Computed values

orthorhombic AsBrClCuLi4 [Imm2] by LDA -> harmonic average of the effective mass of holes over crystal directions 0.842 m₀
orthorhombic Ba2MgO3 [Immm] by mBEEF -> average volume per atom 17.1 Å^3/atom
Mg5S4Te [I-4m2], +1% biaxial strain in the (001) plane by r²SCAN (remark: without LO-TO splitting) -> highest-frequency Γ mode without LO–TO splitting 382 cm^-1
rhombohedral As2In4PSb [R3m] by r2SCAN+D4 -> average volume per atom 29.1 Å^3/atom
orthorhombic NbW2 [Cmcm], (100) plane strained biaxially by +1.2% by HISS+SOC -> computed band-gap energy 0.00 eV
Mn2CoAl [F-43m], +4.5% shear strain between [110] and [001] by WC -> computed band-gap energy 0.00 eV
monoclinic LaNbO4 [C2/m] by r²SCAN -> La-site bond length averaged over the 6 nearest neighbours 2.420 Å
CuAu-I-type MnPd, +2% uniaxial strain parallel to [001] by PBEsol+DMFT -> largest lasting magnetic moment of any d shell in the paramagnetic regime 3.964 μB, maximum instantaneous local moment of a d shell 4.047 μB
orthorhombic Al4NiPdRu4 [Amm2], -1% uniaxial strain parallel to [001] by r²SCAN -> density of electronic states g(E) within roughly 0.2 eV on either side of the Fermi level 0.995 states/eV per atom, E(ε) − E(0) 0.576 meV per atom, uniaxial stress σ (positive in tension) -1.469 GPa
orthorhombic RuV4W [Cmmm], (001) plane strained biaxially by -3% by r²SCAN -> lowest q = 0 optical phonon frequency ν_opt (minus sign if imaginary) 181.9 cm^-1
monoclinic HgLi2SeSnTe3 [Cm], +0.8% uniaxial strain parallel to [010] by HSE -> average volume per atom 31.1 Å^3/atom
trigonal CuO [P3m1] by r²SCAN (remark: doubtful: a missing or small moment may come from starting with too little spin, or none) -> density of electronic states g(E) within roughly 0.4 eV on either side of the Fermi level 1.095 states/eV per atom
tetragonal Al4NP2Sb [P-4m2], (110) plane strained biaxially by -1.6% by HSE -> lowest q = 0 optical phonon frequency ν_opt (minus sign if imaginary) 65.06 cm^-1
KRbAsOF5 [Imm2] by MS-PBEl -> formation energy from the elements -2.27 eV/atom
In4SbP3 [Cm] by SevenNet-0 (machine-learned potential) -> average volume per atom 28.8 Å^3/atom
infinite-layer CaCuO2 by SevenNet-0 (machine-learned potential) (remark: without LO-TO splitting) -> highest-frequency Γ mode without LO–TO splitting 540 cm^-1 [experiment: CaCuO2 (infinite-layer, P4/mmm): highest zone-centre phonon = 573 cm⁻¹ (film, 300 K, infrared reflectivity)]
rhombohedral Ni2SbSn [R-3m] by MS-PBEl -> average volume per atom 17.4 Å^3/atom
rhombohedral B2O6SrY [R-3] by HSE -> computed band-gap energy 0.00 eV
orthorhombic CN3Nb2W2 [Amm2] by r²SCAN -> density of electronic states g(E) within roughly 0.2 eV on either side of the Fermi level 0.263 states/eV per atom
tetragonal Al2Se5 [I4/m], -1% uniaxial strain parallel to [100] by GGA-PBEsol -> static dielectric constant κ 19.9
monoclinic N2OSiTi [Cc] by GGA-PBEsol (remark: doubtful) -> electron effective mass 3.74 m₀
rhombohedral IrKSe2 [R3m] by GGA-PBEsol -> C13 35.21 GPa, C33 75.22 GPa, C44 24.82 GPa, VRH Poisson's ratio 0.279, longitudinal wave speed c_L in a polycrystal 3.837 km/s, aggregate shear-wave velocity V_S 2.123 km/s
AuAgCu [I4mm] by AM05 -> ρλ figure of merit for basal-plane transport 7.828 10⁻¹⁶ Ω m², c-axis resistivity scaling figure of merit (ρ_0λ) 9.189 10⁻¹⁶ Ω m²
Ga4PSb3 [P3m1] by TASK -> computed band-gap energy 0.00 eV
orthorhombic ClISn [Pnma] by rVV10 -> average volume per atom 31.9 Å^3/atom
orthorhombic CaGaSrZn [Amm2] by r²SCAN -> mass density 3.843 g/cm3, average nearest-neighbor distance ⟨d_NN⟩ 2.934 Å, unit-cell parameter a 4.555 Å, unit cell dimension b 4.130 Å, c 12.07 Å, Zn-site bond length averaged over the 2 nearest neighbours 2.678 Å
tetragonal AuCuPt4 [P4/mmm] by r²SCAN -> basal-plane ρ_e-ph at 300 K 12.42 uOhm cm, 300 K lattice-scattering resistivity along c 15.42 uOhm cm, electron-phonon coupling strength λ 0.435, electronic mean free path at T = 300 K 6.821 nm
rhombohedral CMgN2 [R-3m] by HSE06+BSE -> binding energy E_b of the lowest-energy direct exciton 1.532 eV, refractive index at 589 nm including excitonic effects 1.927
Ag4Al4S5O3 [P1] by GGA-PBEsol -> longitudinal wave speed c_L in a polycrystal 4.420 km/s, aggregate shear-wave velocity V_S 2.006 km/s, elastic Debye temperature θ_D 258.5 K
tetragonal Ba2N2Ru [I4/mmm] by HSE -> computed lowest direct band-gap energy E_dir 0.396 eV
LiNbO3-type MgO3Si, under 3 GPa pressure by GGA-PBEsol -> lowest q = 0 optical phonon frequency ν_opt (minus sign if imaginary) 273.4 cm^-1, lattice thermal conductivity at 300 K, averaged over x, y and z 22.13 W/mK, κ_L (⊥ c, 300 K) 22.47 W/mK, phonon thermal conductivity along the c-axis at 300 K 21.45 W/mK, direction-averaged lattice contribution to the thermal conductivity at 300 K with every element isotopically pure 22.51 W/mK [experiment: MgO3Si (enstatite, Pbca) at ambient pressure: thermal conductivity = 4.5 W/(m K) (298 K, average of literature measurements, mostly 20-35 C), thermal conductivity = 4.47 W/(m K) (293 K)]
Ag2HgSiSeTe3 [Cm] by r2SCAN+D3(BJ) -> formation energy from the elements -0.15 eV/atom